[r²SCAN] rhombohedral CaZrO₃ in R-3: atomic volume = 14 A^3/atom; vs observed: CaZrO3 (Pm-3m): volume 12.99 Å³/atom (diffraction)
[r2SCAN+U+rVV10] layered double perovskite Cs₄Bi₂MnCl₁₂: atomic volume = 31 A^3/atom
[r²SCAN] monoclinic TeSO₄ in Cc: atomic volume = 15 A^3/atom
[r²SCAN] tetragonal LiSiBO₄ in I-4: atomic volume = 9 A^3/atom; vs observed: volume 9.29 Å³/atom (diffraction)
[r2SCAN+rVV10] triclinic AgTeS in P1: atomic volume = 24 A^3/atom
[r2SCAN+U] Cr8O21 in P-1: atomic volume = 14 A^3/atom
[r²SCAN] Y3RuO7 in C2221: atomic volume = 13 A^3/atom
[r2SCAN+rVV10] monoclinic AuSbTe in C2/c: atomic volume = 27 A^3/atom
[r²SCAN] CaSnTeO6 in P312: atomic volume = 13 A^3/atom
[r²SCAN] tetragonal ordered ZnGe₀.₅Si₀.₅As₂ in I-42m: atomic volume = 22 A^3/atom
[r²SCAN] spinel HgCr₂S₄: atomic volume = 19 A^3/atom
[r²SCAN] Sr2Bi2O5 in Pnma: atomic volume = 19 A^3/atom
[r²SCAN] tetragonal Nb₃P in I-4: atomic volume = 16 A^3/atom
[r²SCAN] monoclinic La₂SiO₅ in C2/c: atomic volume = 15 A^3/atom
[r2SCAN+U] monoclinic Sr₂CoO₃Cl in P2₁/m: atomic volume = 16 A^3/atom; vs observed: Sr2CoO3Cl (P4/nmm): volume 15.22 Å³/atom (diffraction)
[r²SCAN] BeP2O6 in C2221: atomic volume = 13 A^3/atom; vs observed: volume 12.13 Å³/atom (diffraction)